| Compound | Space group | System | observed | Functional | Result |
|---|---|---|---|---|---|
| Rh3Te2 | Cmcm | (110) surface | - | r2SCAN+rVV10 | WF 4.72 eV |
| ZnGa$_{2}$GeN$_{4}$ | I-42m | - | ZnGa2GeN4 (alloy, P63mc): band gap 3.02 eV | evGW0 from r2SCAN | minimum vertical QP gap in eigenvalue-only self-consistent GW with fixed W (evGW0) 3.42 eV |
| Ba$_{3}$GaO$_{5}$ | Pnma | - | - | r2SCAN | mean atomic volume 17.7 Å³ per atom |
| LiSrMgSiN$_{3}$ | C2/m | - | - | r2SCAN | modulus of rigidity (G) 75 GPa; E-modulus 182 GPa |
| Rh$_{2}$In$_{5}$(11-2) surface | C2/m | - | - | r2SCAN+rVV10 | E$_{surf}$ 1.07 J m-2 |
| K$_{2}$BeO$_{2}$ | P2$_{1}$/c | - | - | r2SCAN | density 2.49 g/cc; formation energy with respect to competing phases 1 meV per atom; E$_{coh}$ 4.24 eV atom⁻¹ |
| ZrSnTe$_{4}$ | Cmc2$_{1}$ | - | - | AMSET without the carriers' screening of phonons (r2SCAN's bands fitted to HSE06's, with spin-orbit coupling) | Fröhlich scattering fraction for holes in the impurity-free crystal at 600 K 94 %; AMSET p-type PF_best/PF_worst at 600 K and the optimal doping for the best axis 2.2; doping-optimised p-type AMSET power factor along the most favourable axis at 600 K 13.8 μW/(cm K²); AMSET electrical conductivity at 600 K for a hole concentration of 10¹⁹ cm⁻³ 91 S/cm; μ$_{p}$ from AMSET at 600 K and 10¹⁹ holes/cm³ 55 cm2/V·s |
| Ba$_{11}$(CN$_{2}$)$_{2}$N$_{6}$ | Pnn2 | temperature: 900, bands: hse06, carriers: holes, doping: 19 | - | r2SCAN's bands fitted to HSE06's (with spin-orbit coupling) | band-gap energy of the bands employed, from HSE06 with spin-orbit coupling (SOC) 1.18 eV |